Formula  Space group  System  measured  Theory  Remark  Result
W3Mo2CrN6  C2/m  +2.4% (001) biaxial strain  -  GGA-PBE  -  N(E) within ~0.4 eV of EF 0.473 states/eV per atom; spin polarisation near the Fermi level 12.94 %; largest on-site spin moment 2.153 μ_B; strain energy 23.47 meV per atom; ⟨σ∥⟩ (tension positive) 15.11 GPa
AuO2 (gold dioxide)  Fd-3m  -  -  r2SCAN+rVV10  doubtful: it includes the strain energy of another functional's geometry  energy difference ΔE with respect to the Cmcm phase 124.3 meV per atom
Ca2CrMoO8  I-4m2  -  -  r²SCAN  doubtful  conduction-band effective mass 2.07 m_0
ScWPt2  Amm2  -  -  MACE-MPA-0 (machine-learned potential)  -  softest optical mode frequency at q = 0 (negative if unstable) 51.09 1/cm
TaWS3Te  P3m1  -  -  r2SCAN+rVV10  -  formation energy -0.9 eV atom⁻¹
ordered Sn0.25Ge0.375Si0.375  Cm  uniaxial [001] strain of +1.6%  -  r²SCAN  -  computed band-gap energy 0.0 eV
CuAu-ordered Ga2AsP  P-4m2  on the lattice of Al2AsP  -  GGA-PBE  doubtful  static dielectric constant κ 15
ordered Hf0.25Ti0.75Si  Pm  uniaxial [001] strain of +2.4%  -  GGA-PBEsol  -  distance from silicon to the furthest atom in its first coordination sphere 2.861 Å; average transverse strain -0.645 %
Nb2SeC  Imm2  -  -  PW91  doubtful: it includes the strain energy of another functional's geometry  formation energy -0.4 eV atom⁻¹
TiMoN2  P-6  +1.5% (0001) biaxial strain  -  optB88-vdW  -  N(E) within ~0.4 eV of EF 0.192 states/eV per atom
TaCr2  P63/mmc  -1.2% biaxial strain in the (11-20) plane  unstrained TaCr2 (C14, P63/mmc): density 11.2 g/cm³; unstrained TaCr2 (MgZn2 type (C14), P63/mmc): a = 4.925, c = 8.062 Å (high-temperature form)  GGA-PBE  -  a 4.861 Å; cell parameter along the c axis 7.947 Å; density ρ 11.50 g/cm3; nearest-neighbor distance averaged over all atoms 2.538 Å; d_min(Ta–first shell) 2.815 Å; distance from tantalum to the furthest atom in its first coordination sphere 3.017 Å
NaCl (table salt)  -  using the AgCl cell parameters  unstrained NaCl (B1 rock salt, Fm-3m): bulk modulus 25 GPa (300 K, earlier elasticity measurements)  revPBE  -  bulk modulus B 25 GPa
rhombohedral Al4C3  R-3m  +1.6% biaxial strain in the (0001) plane  unstrained Al4C3 (R-3m): volume 11.42 Å³/atom (diffraction)  PW91  -  volume per atom 12 Å³ per atom
KCl (potassium chloride)  -  -  band gap 8.4 eV (rocksalt)  DFT-LDA  -  computed min. direct gap 5.129 eV
ordered Sc0.75Al0.25N  R-3m  -  -  DFT-LDA  doubtful: the gap is so narrow that the bands may be crossed or inverted  computed min. direct gap 1.352 eV
NbW  R-3m  -  -  GGA-PBE  doubtful: it includes the strain energy of another functional's geometry  energy difference ΔE with respect to the Cmmm phase 460.0 meV per atom
ZrAu2  I4/mmm  -  -  GGA-PBE  -  N(E) within ~0.2 eV of EF 0.584 states/eV per atom; Fermi-surface average of vF 2.447 10⁵ m/s
SiSe2 (silicon diselenide)  I-42d  -  -  r2SCAN+D3(BJ)  -  softest optical mode frequency at q = 0 (negative if unstable) 75.30 1/cm
TaRuSe4  P21/c  -  -  MACE-MPA-0 (machine-learned potential)  -  polycrystalline shear modulus in the Voigt-Reuss-Hill approximation 50.13 GPa; VRH-averaged elastic modulus E 133.8 GPa; Voigt-Reuss-Hill Poisson ratio ν_VRH 0.335; longitudinal wave velocity of the polycrystalline aggregate 4.910 km s⁻¹; shear sound speed (polycrystalline) 2.447 km s⁻¹; ΘD (elastic) 302.3 K
TaWSe4  P-3m1  -  -  GGA-PBE  -  N(E) within ~0.4 eV of EF 0.350 states/eV per atom
ordered Sn0.3Ge0.3Si0.4  Imm2  -  -  PET-OMAD-S (machine-learned potential)  -  bulk modulus B 62 GPa
LiAg3O2  Ibam  +2.25% shear, axes [010] and [001]  -  PET-OMAD-S+D3(BJ) (machine-learned potential)  -  strain energy 0.585 meV per atom; shear stress component 0.639 GPa
AlPO4 (aluminium phosphate)  P6_3mc  +1.2% (0001) biaxial strain  unstrained AlPO4 (P3121): volume 12.86 Å³/atom (diffraction)  PBE+D4  -  volume per atom 18 Å³ per atom
LiOsO3 (lithium osmate)  R-3c  +3% (10-10) biaxial strain  -  GGA-PBEsol  -  volume per atom 10 Å³ per atom